DFT results

cubic Co1 Dy4 Mg1 (F-43m) by PBE => lattice constant a 13.53 Å
hexagonal Br8 Ge3 Sn1 (P-6m2) by rev-vdW-DF2 => lattice constant a 3.920 Å, lattice constant c 29.52 Å, density 4.124 g/cm³, mean distance to the nearest neighbour 2.900 Å
Ba3SrZr2O8 (Amm2) by r2SCAN => lattice constant a 5.911 Å, lattice constant b 5.910 Å, lattice constant c 13.30 Å, density 5.790 g/cm³, mean distance to the nearest neighbour 2.235 Å
KRbCd2O3 (R-3m), at 2 GPa by PBE => lattice constant a 6.662 Å, lattice constant c 13.82 Å, density 3.728 g/cm³, mean distance to the nearest neighbour 2.392 Å, shortest distance from K to its first shell of neighbours 3.331 Å, longest distance from K to its first shell of neighbours 3.331 Å
tetragonal Co1 Hf1 Ni1 Si2 (I-4m2), uniaxial [001] strain of -1.5% by PBE => lattice constant a 3.756 Å, lattice constant c 9.551 Å, density 8.683 g/cm³, mean distance to the nearest neighbour 2.379 Å, shortest distance from Co to its first shell of neighbours 2.250 Å, longest distance from Co to its first shell of neighbours 2.250 Å
orthorhombic Co5 Ge2 Zn3 (Cmcm) by PBE => lattice constant a 3.888 Å, lattice constant b 11.86 Å, lattice constant c 11.42 Å
BiNbO4 (I-4m2), at 5 GPa by PBE => lattice constant a 3.965 Å, lattice constant c 11.88 Å, density 6.508 g/cm³, mean distance to the nearest neighbour 2.032 Å; vs measured: BiNbO4 (phase not stated) at ambient pressure: density = 7.297 g/cm³ (from XRD lattice parameters)
cubic Co1 Mo1 W2 (Fm-3m), uniaxial [111] strain of +1.6% by PBEsol => lattice constant a 6.137 Å, density 15.02 g/cm³, mean distance to the nearest neighbour 2.644 Å, shortest distance from Mo to its first shell of neighbours 2.647 Å, longest distance from Mo to its first shell of neighbours 2.688 Å, mean transverse strain -0.468 %
tetragonal As1 Ba2 Bi1 Cd2 F2 (P4mm), biaxially strained by -1% in the (001) plane by PBE => lattice constant a 4.530 Å, lattice constant c 9.974 Å, density 6.663 g/cm³, mean distance to the nearest neighbour 2.779 Å, shortest distance from Bi to its first shell of neighbours 2.998 Å, longest distance from Bi to its first shell of neighbours 2.998 Å
rhombohedral Co3 Ge1 Pt1 Si3 (R3) by PBE => lattice constant a 6.462 Å, lattice constant c 8.094 Å, density 8.998 g/cm³, mean distance to the nearest neighbour 2.382 Å, shortest distance from Si to its first shell of neighbours 2.366 Å, longest distance from Si to its first shell of neighbours 3.016 Å
NiSi (Pmmn), +1.2% uniaxial strain along [010] by PBE => lattice constant a 2.998 Å, lattice constant b 3.311 Å, lattice constant c 4.716 Å, density 6.155 g/cm³, mean distance to the nearest neighbour 2.355 Å, shortest distance from Si to its first shell of neighbours 2.355 Å; vs measured: NiSi (Pmmn): a = 3.021 Å (synchrotron powder XRD, on the paper's own axes); unstrained NiSi (Pnma): density = 5.99 g/cm³
monoclinic Ge3 Pd4 Si1 (P21/m), at 9 GPa by r2SCAN => lattice constant a 5.652 Å, lattice constant b 3.433 Å, lattice constant c 12.33 Å, density 9.326 g/cm³, mean distance to the nearest neighbour 2.453 Å, shortest distance from Si to its first shell of neighbours 2.406 Å